crystal, symmetry, theory, ε_∞ (r2SCAN), experimental value
Ba2GeI6, P31m, DFT (r2SCAN), 4.90, -
tricadmium tellurate, R3, DFT (r2SCAN), 4.37, -
ordered Cs0.5Li0.5Cl, P4/nmm, DFT (r2SCAN), 2.54, -
2H-lead diiodide, P-3m1, DFT (r2SCAN), 5.83, "electronic permittivity = 6.1 (in the basal plane, infrared reflectivity)"
CaIn2N2, P6_3/mmc, DFT (r2SCAN), 8.28, -
inverse perovskite LiSrF3, -, DFT (r2SCAN), 2.33, -
LiYI4, P2/m, DFT (r2SCAN), 4.03, -
Tl3OCl, P6_3/mmc, DFT (r2SCAN), 6.21, -
KSbH2, C2, DFT (r2SCAN), 3.85, -
rock salt caesium chloride, Fm-3m, DFT (r2SCAN), 2.37, "CsCl (CsCl type, Pm-3m): electronic permittivity = 2.6 (infrared reflectivity oscillator fit)"
BaHgSnS4, Ama2, DFT (r2SCAN), 5.38, -
BiVO4, Pmn21, DFT (r2SCAN), 5.03, -
Sr5Mg6Hg4P10, C2/m, DFT (r2SCAN), 9.07, -
Zn2PCl, I-42d, DFT (r2SCAN), 5.53, -
Cs2HI3Cl2, C2/m, DFT (r2SCAN), 3.40, -
LiInGeS4, I-4, DFT (r2SCAN), 4.78, -
CsRbMoSe4, Pnma, DFT (r2SCAN), 5.09, -
LaYO2Te, Cmcm, DFT (r2SCAN), 6.28, -
Cs2SnBiAs, C2/m, DFT (r2SCAN), 6.78, -
Ba2NI, R3m, DFT (r2SCAN), 5.56, -
RaSn(BO3)2, R-3, DFT (r2SCAN), 3.06, -
LiYS2, R-3m, DFT (r2SCAN), 5.36, -
orthorhombic lead dichloride, -, DFT (r2SCAN), 4.72, electronic permittivity = 4.5 (square of refractive index)
copper zinc tin sulfide, I-4, DFT (r2SCAN), 9.30, electronic permittivity = 7.2 (room-temperature ellipsometry)